Computed values

| formula | symmetry | method | remark | result | observed |
|---|---|---|---|---|---|
| Si3As4 | P-43m, #215 | r2SCAN+rVV10 | - | volume 21.4 Å³/atom | - |
| (1 1 0) Cr3TeSe2 surface | Cmcm, #63 | r2SCAN+rVV10 | - | work function 4.48 eV | - |
| VMgBaF6 | Cccm, #66 | r2SCAN+U | - | density 4.11 g/cm³; energy above competing phases 21 meV/atom | - |
| In3NiO6 | Pa-3, #205 | r2SCAN+U | - | volume 12.2 Å³/atom | - |
| Zr2Ge | Fddd, #70 | r2SCAN | - | bulk modulus 127 GPa | - |
| Al3Ni2Y | P6/mmm, #191 | r2SCAN | - | bulk modulus 123 GPa | - |
| AlW2Ti | Fm-3m, #225 | r2SCAN | - | magnetic moment 0.12 μB/atom | - |
| BaZrO2 | P42/mmc | r2SCAN | - | calculated band gap 0.00 eV | - |
| AlMn3Nb2 | P63/mmc, #194 | r2SCAN | - | formation energy -0.19 eV/atom | - |
| RuMn2P3 | Pnma, #62 | r2SCAN | - | bulk modulus 122 GPa | - |
| Cd3Cs2Te4 | Ibam, #72 | r2SCAN+rVV10 | - | bulk modulus 20 GPa | - |
| VNb2O5 | C2/m, #12 | r2SCAN+U | - | largest atomic moment 1.85 μB; magnetisation 0.00 T; lead of parallel spins over the best other order -4 meV per magnetic atom | - |
| CuPtHf | Cmcm, #63 | derived from VASP (r2SCAN) and from the RPA on formation and cohesion (on r2SCAN's orbitals) | - | excess of the RPA's formation energy over the functional's 0.06 eV per atom | - |
| NiCoMnMo4B7N7SeS7Cl6 | P-3 | r2SCAN+rVV10 | the magnetic order is undecided | largest atomic moment 4.48 μB; magnetisation 0.00 T; lead of parallel spins over the best other order -3 meV per magnetic atom | - |
| SnBa2SiAs4 | I-42m, #121 | r2SCAN+rVV10 | - | volume 26.9 Å³/atom | - |
| MoSc2O6 | P212121, #19 | r2SCAN | - | volume 11.7 Å³/atom | - |
| FeCoNiCuO4 | Pm, #6 | r2SCAN+U | - | density 5.69 g/cm³; energy above competing phases 45 meV/atom | - |
| BiNbO4 | Cmcm | r2SCAN+rVV10 | - | formation energy -2.32 eV/atom | - |
| Mn2Li6ON2S | P-1, #2 | r2SCAN | - | magnetic moment 0.00 μB/atom | - |
| (0 0 1) FeMnF5 surface | P21/c, #14 | r2SCAN+U | - | surface energy 0.47 J/m2 | - |
| NaAgFe2S4 | Pc | r2SCAN | - | density 3.52 g/cm³; energy above competing phases 6 meV/atom; cohesive energy 3.81 eV/atom | - |
| NbZnF6 | P21/c, #14 | r2SCAN | - | volume 14.1 Å³/atom | - |
| (1 0 0) Co7Ge3 surface | C2/m, #12 | r2SCAN | - | surface energy 1.69 J/m2 | - |
| NbCo2SrN3 | P1, #1 | r2SCAN | - | density 6.38 g/cm³; cohesive energy 5.06 eV/atom; states at Fermi level 0.22 per eV per atom | - |
| NbGaO3 | Fd-3m, #227 | r2SCAN | - | formation energy -2.17 eV/atom | - |
| Hf3P4 | P63mc, #186 | r2SCAN+rVV10 | - | volume 19.0 Å³/atom | - |
| TiSiOF6 | R3c, #161 | r2SCAN+rVV10 | - | magnetic moment 0.00 μB/atom | - |
| Zr2Sr3O7 | I4/mmm, #139 | r2SCANh | - | magnetic moment 0.00 μB/atom | - |
| FeIrO3 | P63/mmc | HSE06 | - | calculated least direct gap 1.13 eV | - |
| W4Ge3 | C2/m, #12 | r2SCAN | - | formation energy 0.12 eV/atom | - |
| C14 FeBe2 | P63/mmc | r2SCAN | - | magnetic moment 0.71 μB/atom | saturation moment per atom 0.6467 μB (5 K, magnetization) |
| Au3YS3 | Pccm, #49 | r2SCAN+rVV10 | - | formation energy -0.80 eV/atom | - |